DFT results

B1 LiH, -1% biaxial strain in the (001) plane
functional: MACE-MPA-0 (machine-learned potential)
volume: 7.9 Å³ per atom
measured: unstrained LiH (Fm-3m): volume 8.45 Å³/atom (diffraction)

tetragonal LaTiO3 (I4/mcm)
functional: vdW-DF
volume: 12.8 Å³ per atom
measured: LaTiO3 (Pm-3m): volume 12.05 Å³/atom (diffraction)

monoclinic Cs2Pb2Cl3Br3 (Cm), +1.6% biaxial strain in the (100) plane
functional: DFT-LDA
volume: 36.9 Å³ per atom

tetragonal VFeN2 (P-4m2), -2% uniaxial strain along [100]
functional: GGA-PBEsol
volume: 9.8 Å³ per atom

trigonal CoIr2 (P-3m1), +1% biaxial strain in the (0001) plane
functional: PET-OMat-S (machine-learned potential)
volume: 13.7 Å³ per atom

trigonal ZrSn3Se5Te3 (P3m1)
functional: DFT-LDA
volume: 27.0 Å³ per atom

TaTi3Si4 (Pmmm)
functional: GGA-PBEsol
volume: 14.6 Å³ per atom

TaNbN2 (Imm2), +0.8% biaxial strain in the (001) plane
functional: PET-OMat-S (machine-learned potential)
volume: 11.2 Å³ per atom